Computed values

[r2SCAN+rVV10] CsSH [I4/m]: gap slope with pressure = -51.1 meV/GPa, theoretical gap slope with log volume = 0.93 eV, theoretical least direct gap slope with log volume = 0.93 eV, hydrostatic bulk modulus = 18.2 GPa
[r²SCAN] CuBaF5 [C2/m]: gap slope with pressure = 12.2 meV/GPa, theoretical gap slope with log volume = -0.67 eV, theoretical least direct gap slope with log volume = -0.76 eV, log moment slope with log volume = 0.04, hydrostatic bulk modulus = 54.9 GPa
[r2SCAN+rVV10] C12H11N5O [P21]: gap slope with pressure = -55.7 meV/GPa, theoretical gap slope with log volume = 0.75 eV, theoretical least direct gap slope with log volume = 0.85 eV, hydrostatic bulk modulus = 13.5 GPa
[r2SCAN+rVV10] InLaBa2Te4 [P2/m]: gap slope with pressure = -140 meV/GPa, theoretical gap slope with log volume = 4.73 eV, theoretical least direct gap slope with log volume = 3.98 eV, hydrostatic bulk modulus = 33.8 GPa
[r2SCAN+U] Ta2CrO5N [P1]: gap slope with pressure = -3.7 meV/GPa, theoretical gap slope with log volume = 0.86 eV, theoretical least direct gap slope with log volume = 0.75 eV, log moment slope with log volume = 0.25, hydrostatic bulk modulus = 232 GPa
[r²SCAN] BaCuS2O8 [P-1]: gap slope with pressure = -50.9 meV/GPa, theoretical gap slope with log volume = 2.61 eV, theoretical least direct gap slope with log volume = 2.60 eV, log moment slope with log volume = 0.04, hydrostatic bulk modulus = 51.2 GPa
[r²SCAN] MgSr2F6 [I4/mmm]: gap slope with pressure = 44.6 meV/GPa, theoretical gap slope with log volume = -3.17 eV, theoretical least direct gap slope with log volume = -3.17 eV, hydrostatic bulk modulus = 71.0 GPa
[r2SCAN+U] TiV3O8 [P1]: gap slope with pressure = -30.1 meV/GPa, theoretical gap slope with log volume = 5.02 eV, theoretical least direct gap slope with log volume = 3.45 eV, log moment slope with log volume = 0.35, hydrostatic bulk modulus = 167 GPa
[r2SCAN+U] Co2Fe3VP6O24 [P1]: gap slope with pressure = -22.8 meV/GPa, theoretical gap slope with log volume = 3.22 eV, theoretical least direct gap slope with log volume = 3.17 eV, log moment slope with log volume = 0.04, hydrostatic bulk modulus = 142 GPa
[r2SCAN+rVV10] AlPS4 [P222]: gap slope with pressure = -24.2 meV/GPa, theoretical gap slope with log volume = 0.27 eV, theoretical least direct gap slope with log volume = 0.81 eV, hydrostatic bulk modulus = 11.1 GPa
[r²SCAN] Mg4P2O [I4/mmm]: gap slope with pressure = 23.4 meV/GPa, theoretical gap slope with log volume = -2.12 eV, theoretical least direct gap slope with log volume = -2.78 eV, hydrostatic bulk modulus = 90.6 GPa
[r2SCAN+rVV10] C9H10N4S2 [P-1]: gap slope with pressure = -88.2 meV/GPa, theoretical gap slope with log volume = 0.96 eV, theoretical least direct gap slope with log volume = 0.81 eV, hydrostatic bulk modulus = 10.8 GPa
[r2SCAN+U] Cr2YSrO8 [F222]: gap slope with pressure = 2.9 meV/GPa, theoretical gap slope with log volume = -0.31 eV, theoretical least direct gap slope with log volume = 0.03 eV, log moment slope with log volume = 0.22, hydrostatic bulk modulus = 106 GPa
[r²SCAN] Rb2Zn3P4O14 [P21]: gap slope with pressure = 60.9 meV/GPa, theoretical gap slope with log volume = -2.36 eV, theoretical least direct gap slope with log volume = -2.78 eV, hydrostatic bulk modulus = 38.8 GPa
[r2SCAN+rVV10] BaAsS3 [P21/c]: gap slope with pressure = 15.3 meV/GPa, theoretical gap slope with log volume = -0.43 eV, hydrostatic bulk modulus = 28.0 GPa
[r2SCAN+U] β-VSr2O4: gap slope with pressure = 0.9 meV/GPa, theoretical gap slope with log volume = -0.06 eV, theoretical least direct gap slope with log volume = -0.10 eV, log moment slope with log volume = 0.04, hydrostatic bulk modulus = 75.0 GPa; vs measured: VSr2O4 (I4/mmm): bulk modulus = 135 GPa (powder, Vinet fit)
[r²SCAN] BeNa2GeO4 [P21/c]: gap slope with pressure = 62.9 meV/GPa, theoretical gap slope with log volume = -5.12 eV, theoretical least direct gap slope with log volume = -4.69 eV, hydrostatic bulk modulus = 81.4 GPa
[r²SCAN] Sr2Pb2ErCu3O8 [P4/mmm] (remark: 4f levels left out; 4f moments left out): gap slope with pressure = -1.5 meV/GPa, theoretical gap slope with log volume = 0.17 eV, theoretical least direct gap slope with log volume = -3.30 eV, log moment slope with log volume = 0.28, hydrostatic bulk modulus = 114 GPa
[r2SCAN+U] MnSO4F [C2/c]: gap slope with pressure = 17.6 meV/GPa, theoretical gap slope with log volume = -0.91 eV, theoretical least direct gap slope with log volume = -0.91 eV, log moment slope with log volume = 0.07, hydrostatic bulk modulus = 51.6 GPa
[r2SCAN+rVV10] C7H6N4Zn [C2/c]: gap slope with pressure = -207 meV/GPa, theoretical gap slope with log volume = 3.18 eV, theoretical least direct gap slope with log volume = 3.08 eV, hydrostatic bulk modulus = 15.3 GPa
[r2SCAN+rVV10] C28H34N4O2 [P-1]: gap slope with pressure = -73.3 meV/GPa, theoretical gap slope with log volume = 1.01 eV, theoretical least direct gap slope with log volume = 0.63 eV, hydrostatic bulk modulus = 13.8 GPa
[r2SCAN+rVV10] C10H19NO6 [P1]: gap slope with pressure = 129 meV/GPa, theoretical gap slope with log volume = -2.09 eV, theoretical least direct gap slope with log volume = -2.44 eV, hydrostatic bulk modulus = 16.2 GPa
[r2SCAN+rVV10] BiSr3P [Pm-3m]: gap slope with pressure = 63.9 meV/GPa, theoretical gap slope with log volume = -2.17 eV, theoretical least direct gap slope with log volume = -2.17 eV, hydrostatic bulk modulus = 34.0 GPa
[r2SCAN+rVV10] C12H16Br2CuN4O2 [P-1]: gap slope with pressure = -67.1 meV/GPa, theoretical gap slope with log volume = 0.83 eV, theoretical least direct gap slope with log volume = 0.74 eV, hydrostatic bulk modulus = 12.4 GPa
[r2SCAN+U] Ti2CrSr3O9 [C2/m]: gap slope with pressure = -2.7 meV/GPa, theoretical gap slope with log volume = 0.50 eV, theoretical least direct gap slope with log volume = 0.50 eV, log moment slope with log volume = 0.54, hydrostatic bulk modulus = 188 GPa
[r²SCAN] monoclinic NiP2 [C2/c]: gap slope with pressure = -23.2 meV/GPa, theoretical gap slope with log volume = 2.36 eV, theoretical least direct gap slope with log volume = 2.69 eV, hydrostatic bulk modulus = 101 GPa
[r2SCAN+rVV10] C3H8ON2 [Fdd2]: gap slope with pressure = 179 meV/GPa, theoretical gap slope with log volume = -2.15 eV, theoretical least direct gap slope with log volume = -2.42 eV, hydrostatic bulk modulus = 12.0 GPa
[r²SCAN] ScAlCO [R-3m]: gap slope with pressure = -2.1 meV/GPa, theoretical gap slope with log volume = 0.40 eV, theoretical least direct gap slope with log volume = -1.80 eV, hydrostatic bulk modulus = 185 GPa
[r²SCAN] Y4N2SeS2 [C2/m]: gap slope with pressure = -44.9 meV/GPa, theoretical gap slope with log volume = 3.54 eV, theoretical least direct gap slope with log volume = 3.89 eV, hydrostatic bulk modulus = 78.9 GPa
[r2SCAN+rVV10] Mg3Si4O12H2 [P-1]: gap slope with pressure = 39.0 meV/GPa, theoretical gap slope with log volume = -1.68 eV, theoretical least direct gap slope with log volume = -1.68 eV, hydrostatic bulk modulus = 43.0 GPa; vs measured: bulk modulus = 35.5 GPa (talc, isothermal, Birch-Murnaghan fit, in situ P-V-T diffraction)
[r2SCAN+U] MoSc3O7 [C2221]: gap slope with pressure = -0.4 meV/GPa, theoretical gap slope with log volume = 0.06 eV, theoretical least direct gap slope with log volume = -1.64 eV, log moment slope with log volume = 0.21, hydrostatic bulk modulus = 166 GPa
[r2SCAN+U] CaMnSiO5H [P212121]: gap slope with pressure = -18.2 meV/GPa, theoretical gap slope with log volume = 2.05 eV, theoretical least direct gap slope with log volume = 2.63 eV, log moment slope with log volume = 0.13, hydrostatic bulk modulus = 113 GPa